Calculated properties

compound & symmetry & case & theory & remark & result & experimental value \\
\hline
Mg4HfSiO8 & C2/m & at 12 GPa & r2SCAN & - & effective mass of electrons 0.50 m0 & - \\
MgCdZnO3 & P3m1 & -3% biaxial strain in the (0001) plane, other dimensions held & PET-OMat-S (machine-learned potential) & - & strain energy E_s 22.38 meV/atom; average in-plane stress (tensile positive) -11.50 GPa & - \\
LaScTa2O8 & Cm & - & SevenNet-0 (machine-learned potential) & without LO-TO splitting & highest Γ-point phonon frequency 880 cm^-1 & - \\
Ge3Ga2Se6 & R3m & - & MS2 & - & DOS near E_F (about ±0.4 eV) 0.206 states/eV per atom & - \\
NaMgF3 (sodium magnesium trifluoride) & Pnma & +1.5% biaxial strain in the (001) plane & PBEsol & - & strain energy E_s 2.207 meV/atom; average in-plane stress (tensile positive) 2.050 GPa & - \\
ordered InP0.875As0.125 & R3 & -3.6% uniaxial strain along [0001], other dimensions held & r2SCAN & - & nearest-neighbor distance averaged over all atoms 2.526 Å; shortest As nearest-neighbour distance 2.580 Å; distance from arsenic to the furthest atom in its first coordination sphere 2.653 Å & - \\
ScInO3 & R3c & - & PBEsol & - & Debye temperature from elastic wave velocities 511.8 K & - \\
α-beryllium dibromide & - & -3% uniaxial strain along [001] & PBE+D3(BJ) & without LO-TO splitting & highest Γ-point phonon frequency 602 cm^-1 & unstrained BeBr2 (Ibam): highest zone-centre phonon 585 cm⁻¹ (powder, Raman spectroscopy) \\
Sr2PbMoO6 & Fm-3m & on the lattice of Sr2CaMoO6 & PBEsol & - & DOS near E_F (about ±0.2 eV) 0.448 states/eV per atom & - \\
BiSb3Se2Te4 & Cm & +0.75% uniaxial strain along [010] & HSE06@PBE & doubtful: the step to a band edge, which was taken from another method's bands, may not hold here & calculated E_gap 0.00 eV & - \\
PdCuSn2 & Pnnm & on the lattice of AuCuSn2 & RPBE & - & DOS near E_F (about ±0.2 eV) 0.484 states/eV per atom & - \\
chalcopyrite zinc tin antimonide & - & +0.8% uniaxial strain along [001] & PBEsol & without LO-TO splitting & highest Γ-point phonon frequency 201 cm^-1 & - \\
ZnAl2SnO6 & P-3m1 & +2% biaxial strain in the (0001) plane, other dimensions held & SevenNet-l3i5+D3(BJ) (machine-learned potential) & - & softest optical mode frequency at q = 0 (negative if unstable) 47.83 cm^-1 & - \\
TiCl4 & C2/c & - & r2SCAN+D3(BJ) & doubtful: it includes the strain energy of another functional's geometry & heat of formation -1.87 eV/atom & - \\
CaReH9 & P6_3/mmc & - & LDA & - & effective mass of electrons 1.52 m0 & - \\
GeSi5 & Pmma & at 1.5 GPa & SevenNet-0 (machine-learned potential) & without LO-TO splitting & highest Γ-point phonon frequency 408 cm^-1 & - \\